Formula & Space group & Method & Result & experimental value \\
\hline
AgTiO$_3$ & P$\bar{1}$ & r2SCAN & band gap pressure coefficient -27.2 meV/GPa; calculated derivative of the band gap with respect to ln V 2.64 eV; calculated a$_V$ (lowest direct gap) 1.93 eV; logarithmic derivative of the magnetic moment with respect to volume 0.37; bulk modulus of elasticity 96.8 GPa & - \\
C$_5$H$_4$Cl$_2$Cu$_3$N$_3$ & P2$_1$/m & r²SCAN+rVV10 & band gap pressure coefficient 0.7 meV/GPa; calculated derivative of the band gap with respect to ln V -0.02 eV; calculated a$_V$ (lowest direct gap) -0.02 eV; bulk modulus of elasticity 24.9 GPa & - \\
AuSnSbTe$_3$ & P2$_1$/m & r²SCAN+rVV10 & band gap pressure coefficient -61.0 meV/GPa; calculated derivative of the band gap with respect to ln V 1.87 eV; calculated a$_V$ (lowest direct gap) 0.71 eV; bulk modulus of elasticity 30.6 GPa & - \\
CaLaAsTe & R3m & r²SCAN+rVV10 & band gap pressure coefficient -47.5 meV/GPa; calculated derivative of the band gap with respect to ln V 2.50 eV; calculated a$_V$ (lowest direct gap) 2.00 eV; bulk modulus of elasticity 52.6 GPa & - \\
NaSr$_3$NbO$_6$ & R$\bar{3}$c & r2SCAN & band gap pressure coefficient 7.9 meV/GPa; calculated derivative of the band gap with respect to ln V -0.80 eV; calculated a$_V$ (lowest direct gap) -0.80 eV; bulk modulus of elasticity 101 GPa & - \\
MgSe & R-3m & r²SCAN+rVV10 & band gap pressure coefficient -200 meV/GPa; calculated derivative of the band gap with respect to ln V 2.89 eV; calculated a$_V$ (lowest direct gap) 3.26 eV; bulk modulus of elasticity 14.4 GPa & MgSe (Fm-3m): bulk modulus = 62.8 GPa (powder, energy-dispersive X-ray diffraction under pressure) \\
CsReF$_6$ & R$\bar{3}$ & r2SCAN & band gap pressure coefficient -41.8 meV/GPa; calculated derivative of the band gap with respect to ln V 0.58 eV; calculated a$_V$ (lowest direct gap) 0.47 eV; logarithmic derivative of the magnetic moment with respect to volume 0.00; bulk modulus of elasticity 13.8 GPa & - \\
BaSr(SeO3)2 & R-3 & r2SCAN & band gap pressure coefficient 6.5 meV/GPa; calculated derivative of the band gap with respect to ln V -0.28 eV; calculated a$_V$ (lowest direct gap) -1.12 eV; bulk modulus of elasticity 43.1 GPa & - \\
Ca3Ti2O7 & Cmcm & r2SCAN & band gap pressure coefficient 13.3 meV/GPa; calculated derivative of the band gap with respect to ln V -2.20 eV; calculated a$_V$ (lowest direct gap) -1.63 eV; bulk modulus of elasticity 165 GPa & - \\
Lu3TaO7 & C2221 & r2SCAN & band gap pressure coefficient -3.7 meV/GPa; calculated derivative of the band gap with respect to ln V 0.57 eV; bulk modulus of elasticity 156 GPa & - \\
MgSeO3 & Pnma & r2SCAN & band gap pressure coefficient -4.1 meV/GPa; calculated derivative of the band gap with respect to ln V 0.31 eV; calculated a$_V$ (lowest direct gap) -1.19 eV; bulk modulus of elasticity 75.6 GPa & - \\
wurtzite BeSe & - & r2SCAN & band gap pressure coefficient -43.1 meV/GPa; calculated derivative of the band gap with respect to ln V 3.42 eV; calculated a$_V$ (lowest direct gap) -3.34 eV; bulk modulus of elasticity 79.4 GPa & BeSe (zinc blende (B3), F-43m): bulk modulus = 92.2 GPa (powder, 300 K) \\